Q: What does r2SCAN+U give for KCoPO4·H2O (#7)?
A: The cell volume per atom is 11.0 Å^3/atom.

Q: What does HSE06 give for CuMg2AlSe4 (#121)?
A: The cell volume per atom is 24.1 Å^3/atom.

Task: estimate the r²SCAN result for YPtGe3 (#65).
Answer: cell volume per atom 19.7 Å^3/atom

Q: What does r2SCAN+rVV10 give for Rb3(OH)3·2H2O (#1)?
A: The cell volume per atom is 12.1 Å^3/atom.

Q: What does r2SCAN+rVV10 give for CsK4Cl5 (Pmmn)?
A: The cell volume per atom is 32.5 Å^3/atom.

Task: estimate the r2SCAN+U result for NaFePO5 (#1).
Answer: cell volume per atom 12.3 Å^3/atom

Task: estimate the r²SCAN result for ZnInON (#31).
Answer: cell volume per atom 13.8 Å^3/atom

Q: What does r²SCAN give for AlH3 (R-3c)?
A: The cell volume per atom is 8.3 Å^3/atom.
Measurements on AlH3 (Pnnm) find a volume of 9.52 Å³/atom (293 K, diffraction).

Task: estimate the rev-vdW-DF2 result for BiSeI (Pnma).
Answer: cell volume per atom 33.0 Å^3/atom
Experimentally, it has a volume of 32.34 Å³/atom (293 K, diffraction).

Q: What does r²SCAN give for LuB3O6 (#29)?
A: The cell volume per atom is 8.3 Å^3/atom.

Task: estimate the r²SCAN result for SrFe2OSe2 (#59).
Answer: cell volume per atom 20.7 Å^3/atom

Task: estimate the r²SCAN result for La3OsIn (#221).
Answer: cell volume per atom 34.0 Å^3/atom

Q: What does r²SCAN give for BaZn2(PO4)2 (P-3)?
A: The cell volume per atom is 15.2 Å^3/atom.
As measured, BaZn2(PO4)2 (P21/c) has a volume of 14.78 Å³/atom (diffraction).

Q: What does PBE give for Ba3Fe8Ge2As6 (#38)?
A: The cell volume per atom is 21.4 Å^3/atom.

Task: estimate the r²SCAN result for Ca2YRuO6 (#36).
Answer: cell volume per atom 13.8 Å^3/atom

Task: estimate the r2SCAN+rVV10 result for antifluorite potassium hexachlororhenate(IV).
Answer: cell volume per atom 25.6 Å^3/atom
Experiment gives it a volume of 26.64 Å³/atom (diffraction).

Task: estimate the r²SCAN result for Sc2FeRh5B2 (P4/mbm).
Answer: cell volume per atom 13.1 Å^3/atom
In experiments on it, the volume is 13.13 Å³/atom (diffraction).

Q: What does r²SCAN give for Ni7B3 (#186)?
A: The cell volume per atom is 8.9 Å^3/atom.

Q: What does r²SCAN give for CoPd12B6 (#148)?
A: The cell volume per atom is 12.8 Å^3/atom.

Task: estimate the r²SCAN result for MnCoAs (#62).
Answer: cell volume per atom 13.3 Å^3/atom

Task: estimate the r²SCAN result for hexagonal delafossite copper scandium oxide.
Answer: cell volume per atom 12.7 Å^3/atom
Experiment gives it a volume of 12.74 Å³/atom (290 K, diffraction).

Q: What does r²SCAN give for PbThF6 (#150)?
A: The cell volume per atom is 14.4 Å^3/atom.

Task: estimate the PBE result for BaCu4S3 (Cmcm).
Answer: cell volume per atom 18.3 Å^3/atom
Experiment gives it a volume of 18.24 Å³/atom (diffraction).

Task: estimate the r2SCAN+rVV10 result for AuSiP (#160).
Answer: cell volume per atom 20.0 Å^3/atom